DFT results

Within r2SCAN meta-GGA, SrV$_2$As$_2$ (#139) is found to have a ħω_p of 2.92 eV, a Fermi-surface rms average of v$_F$ of 4.08 ×10⁵ m/s, a ρλ of 24.2 ×10⁻¹⁶ Ω m², a min. plasma freq. of 1.96 eV, a Drude plasma energy (maximum over directions) of 3.30 eV and a product of resistivity and electron mean free path along the most favourable axis of 19.3 ×10⁻¹⁶ Ω m².
Ba$_6$PtAu$_2$O (#14) was studied in r2SCAN meta-GGA, where its ħω_p equals 1.75 eV, its Fermi-surface rms average of v$_F$ equals 2.69 ×10⁵ m/s, its ρλ equals 46.3 ×10⁻¹⁶ Ω m², its min. plasma freq. equals 1.53 eV, its Drude plasma energy (maximum over directions) equals 2.02 eV and its product of resistivity and electron mean free path along the most favourable axis equals 36.2 ×10⁻¹⁶ Ω m².
Within r2SCAN meta-GGA, ZrCu$_2$Zn (#216) is found to have a ħω_p of 4.07 eV, a Fermi-surface rms average of v$_F$ of 5.30 ×10⁵ m/s and a ρλ of 16.3 ×10⁻¹⁶ Ω m².
TaWMo$_2$ (#123) was studied in r2SCAN meta-GGA, where its ħω_p equals 7.25 eV, its Fermi-surface rms average of v$_F$ equals 8.61 ×10⁵ m/s, its ρλ equals 8.50 ×10⁻¹⁶ Ω m², its min. plasma freq. equals 7.19 eV, its Drude plasma energy (maximum over directions) equals 7.36 eV and its product of resistivity and electron mean free path along the most favourable axis equals 8.25 ×10⁻¹⁶ Ω m².
Within r2SCAN meta-GGA, Y$_3$Mg$_4$Ag (#123) is found to have a ħω_p of 3.10 eV, a Fermi-surface rms average of v$_F$ of 3.68 ×10⁵ m/s, a ρλ of 21.4 ×10⁻¹⁶ Ω m², a min. plasma freq. of 2.87 eV, a Drude plasma energy (maximum over directions) of 3.21 eV and a product of resistivity and electron mean free path along the most favourable axis of 21.2 ×10⁻¹⁶ Ω m².
Mg$_2$Pd$_3$Cu (#123) was studied in r2SCAN meta-GGA, where its ħω_p equals 5.27 eV, its Fermi-surface rms average of v$_F$ equals 7.32 ×10⁵ m/s, its ρλ equals 14.4 ×10⁻¹⁶ Ω m², its min. plasma freq. equals 4.61 eV, its Drude plasma energy (maximum over directions) equals 5.57 eV and its product of resistivity and electron mean free path along the most favourable axis equals 12.4 ×10⁻¹⁶ Ω m².
Within r2SCAN meta-GGA, Ca4NiPt (C2/c) is found to have a ħω_p of 2.44 eV, a Fermi-surface rms average of v$_F$ of 3.52 ×10⁵ m/s, a ρλ of 31.5 ×10⁻¹⁶ Ω m², a min. plasma freq. of 2.16 eV, a Drude plasma energy (maximum over directions) of 2.77 eV and a product of resistivity and electron mean free path along the most favourable axis of 24.7 ×10⁻¹⁶ Ω m².
Within r2SCAN meta-GGA, TaNb$_4$Ni$_4$P$_4$ (#87) is found to have a ħω_p of 2.38 eV, a Fermi-surface rms average of v$_F$ of 2.70 ×10⁵ m/s, a ρλ of 24.5 ×10⁻¹⁶ Ω m², a min. plasma freq. of 2.30 eV, a Drude plasma energy (maximum over directions) of 2.54 eV and a product of resistivity and electron mean free path along the most favourable axis of 22.5 ×10⁻¹⁶ Ω m².
Hf3Sn (P63/mmc) was studied in r2SCAN meta-GGA, where its ħω_p equals 3.22 eV, its Fermi-surface rms average of v$_F$ equals 3.49 ×10⁵ m/s, its ρλ equals 17.6 ×10⁻¹⁶ Ω m², its min. plasma freq. equals 2.90 eV, its Drude plasma energy (maximum over directions) equals 3.76 eV and its product of resistivity and electron mean free path along the most favourable axis equals 12.7 ×10⁻¹⁶ Ω m².
LuPu$_2$O$_4$ (#227) was studied in r²SCAN+U, where its ħω_p equals 0.35 eV, its Fermi-surface rms average of v$_F$ equals 1.35 ×10⁵ m/s, its ρλ equals 747 ×10⁻¹⁶ Ω m² and its spin polarisation of the current equals 100 %.
Within r²SCAN+rVV10, CsCl-type lanthanum arsenide is found to have a ħω_p of 2.31 eV, a Fermi-surface rms average of v$_F$ of 4.46 ×10⁵ m/s and a ρλ of 42.8 ×10⁻¹⁶ Ω m².
HfN (P63/mmc) was studied in r2SCAN meta-GGA, where its ħω_p equals 5.46 eV, its Fermi-surface rms average of v$_F$ equals 7.67 ×10⁵ m/s, its ρλ equals 12.9 ×10⁻¹⁶ Ω m², its min. plasma freq. equals 3.72 eV, its Drude plasma energy (maximum over directions) equals 7.87 eV and its product of resistivity and electron mean free path along the most favourable axis equals 6.11 ×10⁻¹⁶ Ω m². Experimentally, HfN (Fm-3m) has a plasma energy of 8.09 eV (film, 295 K, Drude-Lorentz fit to published optical spectra).
Nb$_4$MoSb$_4$ (#87) was studied in r2SCAN meta-GGA, where its ħω_p equals 2.38 eV, its Fermi-surface rms average of v$_F$ equals 3.27 ×10⁵ m/s, its ρλ equals 31.0 ×10⁻¹⁶ Ω m², its min. plasma freq. equals 1.64 eV, its Drude plasma energy (maximum over directions) equals 2.67 eV and its product of resistivity and electron mean free path along the most favourable axis equals 25.0 ×10⁻¹⁶ Ω m².
Within r2SCAN meta-GGA, Sr$_2$Cu$_{15}$Ga$_2$ (#166) is found to have a ħω_p of 4.59 eV, a Fermi-surface rms average of v$_F$ of 5.53 ×10⁵ m/s, a ρλ of 13.8 ×10⁻¹⁶ Ω m², a min. plasma freq. of 4.36 eV, a Drude plasma energy (maximum over directions) of 5.02 eV and a product of resistivity and electron mean free path along the most favourable axis of 12.1 ×10⁻¹⁶ Ω m².
CaIrPdSi$_2$ (#119) was studied in r2SCAN meta-GGA, where its ħω_p equals 4.36 eV, its Fermi-surface rms average of v$_F$ equals 4.71 ×10⁵ m/s, its ρλ equals 13.4 ×10⁻¹⁶ Ω m², its min. plasma freq. equals 4.12 eV, its Drude plasma energy (maximum over directions) equals 4.47 eV and its product of resistivity and electron mean free path along the most favourable axis equals 12.0 ×10⁻¹⁶ Ω m².
Within r2SCAN meta-GGA, Sc3Fe7Ga2 (R-3m) is found to have a ħω_p of 3.38 eV, a Fermi-surface rms average of v$_F$ of 3.40 ×10⁵ m/s, a ρλ of 17.3 ×10⁻¹⁶ Ω m², a min. plasma freq. of 2.77 eV, a Drude plasma energy (maximum over directions) of 4.36 eV and a product of resistivity and electron mean free path along the most favourable axis of 13.0 ×10⁻¹⁶ Ω m².